Calculated properties

formula	space group	case	lab value	theory	remark	result
CoPtNi6	P4/mmm, no. 123	-	-	SevenNet-l3i5 (machine-learned potential)	-	shear modulus (Hill average) 81.68 GPa; Young's modulus (Hill average) 219.4 GPa; elastic constant C11 302.7 GPa; elastic constant C12 195.6 GPa; elastic constant C13 199.5 GPa; elastic constant C33 301.2 GPa
CuFeHf2O6	R3	-	-	MACE-MPA-0 (machine-learned potential)	-	shear modulus (Hill average) 44.00 GPa; Young's modulus (Hill average) 120.2 GPa; elastic constant C11 258.0 GPa; elastic constant C12 144.7 GPa; elastic constant C13 93.46 GPa; elastic constant C33 195.8 GPa
Li4RuCo3O8	R-3m, no. 166	-	-	CHGNet 0.3.0 (machine-learned potential)	-	shear modulus (Hill average) 40.91 GPa; Young's modulus (Hill average) 108.4 GPa; elastic constant C11 189.6 GPa; elastic constant C12 87.49 GPa; elastic constant C13 63.19 GPa; elastic constant C33 140.6 GPa
WZ InP	-	-	InP (F-43m): shear modulus = 33 GPa; InP (zincblende, F-43m): Young's modulus = 92 GPa (single crystal, 300 K, any direction within (111) plane, derived from measured elastic constants, ultrasound velocity)	SCAN	-	shear modulus (Hill average) 35.13 GPa; Young's modulus (Hill average) 90.20 GPa; elastic constant C11 120.0 GPa; elastic constant C12 49.66 GPa; elastic constant C13 36.69 GPa
CuHfTiSb3	Pmm2, no. 25	-	-	PET-OMat-S (machine-learned potential)	-	shear modulus (Hill average) 44.16 GPa; Young's modulus (Hill average) 114.0 GPa; Poisson's ratio (Hill average) 0.291; longitudinal speed of sound in a polycrystal 4.152 km/s; transverse speed of sound in a polycrystal 2.254 km/s; elastic Debye temperature 272.0 K
ScTaPt2Ga2	Pmc21, no. 26	-	-	MACE-MPA-0 (machine-learned potential)	-	shear modulus (Hill average) 56.98 GPa; Young's modulus (Hill average) 153.5 GPa; Poisson's ratio (Hill average) 0.347; longitudinal speed of sound in a polycrystal 4.394 km/s; transverse speed of sound in a polycrystal 2.128 km/s; elastic Debye temperature 279.0 K
Ge2Sn9C	P3m1, no. 156	-	-	PET-MAD-S 1.6 (machine-learned potential)	-	shear modulus (Hill average) 18.53 GPa; Young's modulus (Hill average) 49.21 GPa; elastic constant C11 69.80 GPa; elastic constant C12 36.27 GPa; elastic constant C13 30.90 GPa; elastic constant C33 94.23 GPa
Mg7Ta	Fm-3m, no. 225	-	-	MACE-MPA-0 (machine-learned potential)	-	shear modulus (Hill average) 24.50 GPa; Young's modulus (Hill average) 63.39 GPa; elastic constant C11 63.90 GPa; elastic constant C12 44.83 GPa; elastic constant C44 45.15 GPa; Poisson's ratio (Hill average) 0.294
Al4NP3	R3m, no. 160	at the lattice parameters of Ga4NP3	-	GGA-PBE	-	shear modulus (Hill average) 39.26 GPa; Young's modulus (Hill average) 102.0 GPa; elastic constant C11 127.8 GPa; elastic constant C12 69.62 GPa; elastic constant C13 44.75 GPa
SnGe4SeTe4	Cm	-	-	PET-OMAD-S (machine-learned potential)	-	shear modulus (Hill average) 23.84 GPa; Young's modulus (Hill average) 59.23 GPa; Poisson's ratio (Hill average) 0.242; longitudinal speed of sound in a polycrystal 3.329 km/s; transverse speed of sound in a polycrystal 1.943 km/s; elastic Debye temperature 215.9 K
GaAl2N3	P3m1, no. 156	-	-	GGA-PBEsol	-	shear modulus (Hill average) 114.4 GPa; Young's modulus (Hill average) 287.6 GPa; elastic constant C11 389.5 GPa; elastic constant C12 120.0 GPa; elastic constant C13 84.10 GPa
VTiN2	P-3m1, no. 164	-	-	MACE-MPA-0 (machine-learned potential)	-	shear modulus (Hill average) 140.4 GPa; Young's modulus (Hill average) 364.3 GPa; elastic constant C11 487.7 GPa; elastic constant C12 182.5 GPa; elastic constant C13 216.8 GPa; elastic constant C33 487.8 GPa
YSc2Al3N6	Cm, no. 8	-	-	MACE-MPA-0 (machine-learned potential)	-	shear modulus (Hill average) 48.34 GPa; Young's modulus (Hill average) 131.5 GPa; Poisson's ratio (Hill average) 0.360; longitudinal speed of sound in a polycrystal 7.822 km/s; transverse speed of sound in a polycrystal 3.660 km/s; elastic Debye temperature 519.3 K
HfAg3	Pm-3m, no. 221	-	-	PET-OMat-S (machine-learned potential)	-	shear modulus (Hill average) 17.00 GPa; Young's modulus (Hill average) 48.32 GPa; elastic constant C11 110.6 GPa; elastic constant C12 98.06 GPa; elastic constant C44 32.27 GPa; Poisson's ratio (Hill average) 0.421
TiNiAl2	Fm-3m, no. 225	-	-	PET-OMat-S (machine-learned potential)	-	shear modulus (Hill average) 29.37 GPa; Young's modulus (Hill average) 81.20 GPa; elastic constant C11 139.8 GPa; elastic constant C12 102.8 GPa; elastic constant C44 40.05 GPa; Poisson's ratio (Hill average) 0.382
ordered ZnS0.5Se0.5	P-4m2, no. 115	-	-	GGA-PBE	-	shear modulus (Hill average) 30.02 GPa; Young's modulus (Hill average) 77.83 GPa; elastic constant C11 112.1 GPa; elastic constant C12 28.70 GPa; elastic constant C13 50.80 GPa
ordered InP0.6As0.4	I-4m2, no. 119	-	-	LDA	-	shear modulus (Hill average) 31.43 GPa; Young's modulus (Hill average) 81.35 GPa; elastic constant C11 114.9 GPa; elastic constant C12 30.68 GPa; elastic constant C13 52.14 GPa; elastic constant C33 93.06 GPa
InN	-	-	C12 = 104 GPa (wurtzite, 300 K); InN (P63mc): C11 = 225 GPa (film, grazing-incidence inelastic x-ray scattering), C13 = 108 GPa (film, grazing-incidence inelastic x-ray scattering), C33 = 265 GPa (film, grazing-incidence inelastic x-ray scattering)	rev-vdW-DF2	-	shear modulus (Hill average) 50.55 GPa; Young's modulus (Hill average) 133.5 GPa; elastic constant C11 197.4 GPa; elastic constant C12 97.27 GPa; elastic constant C13 78.34 GPa; elastic constant C33 211.1 GPa
ordered CoGe0.25Si0.75	P21, no. 4	-	-	PET-OMat-S (machine-learned potential)	-	shear modulus (Hill average) 102.0 GPa; Young's modulus (Hill average) 260.8 GPa; Poisson's ratio (Hill average) 0.278; longitudinal speed of sound in a polycrystal 6.773 km/s; transverse speed of sound in a polycrystal 3.754 km/s; elastic Debye temperature 555.5 K
InAs	Pa-3, no. 205	-	InAs (F-43m): shear modulus = 28 GPa, Young's modulus = 76 GPa (polycrystal), Poisson's ratio = 0.3	LDA	doubtful: the k-mesh, or the interpolation on it, may be too coarse	shear modulus (Hill average) 19.58 GPa; Young's modulus (Hill average) 53.05 GPa; elastic constant C11 85.29 GPa; elastic constant C12 48.71 GPa; elastic constant C44 20.49 GPa; Poisson's ratio (Hill average) 0.355
TiSiO4	R-3m, no. 166	-	-	rigid-ion Morse (force field)	-	shear modulus (Hill average) 35.07 GPa; Young's modulus (Hill average) 94.85 GPa; elastic constant C11 160.2 GPa; elastic constant C12 75.13 GPa; elastic constant C13 74.77 GPa; elastic constant C33 198.9 GPa
coloradoite (HgTe)	-	-	shear modulus = 14.6 GPa (290 K, Hill average from single-crystal stiffnesses), Young's modulus = 39.4 GPa (290 K, Hill average from single-crystal stiffnesses), C11 = 54.8 GPa (zincblende, 290 K), C12 = 38.1 GPa (zincblende, 290 K), C44 = 20.4 GPa (single crystal, 290 K), Poisson's ratio = 0.344 (isotropic average of measured elastic constants)	GGA-PBE	doubtful	shear modulus (Hill average) 12.68 GPa; Young's modulus (Hill average) 33.84 GPa; elastic constant C11 43.54 GPa; elastic constant C12 29.41 GPa; elastic constant C44 18.74 GPa; Poisson's ratio (Hill average) 0.335
WSiC2	Cm, no. 8	-	-	PET-OMAD-S (machine-learned potential)	-	shear modulus (Hill average) 85.60 GPa; Young's modulus (Hill average) 228.0 GPa; Poisson's ratio (Hill average) 0.332; longitudinal speed of sound in a polycrystal 6.330 km/s; transverse speed of sound in a polycrystal 3.175 km/s; elastic Debye temperature 469.2 K
NaZnHBr2	Pmmm, no. 47	at p = 5 GPa	-	GGA-PBE	-	shear modulus (Hill average) 17.40 GPa; Young's modulus (Hill average) 47.23 GPa